formula	observed	functional	remark	top zone-centre optical mode [cm^-1]
rock-salt RbCl	RbCl (Fm-3m): highest zone-centre phonon 118 cm⁻¹ (film, far-infrared transmission)	r2SCANh	without LO-TO splitting	117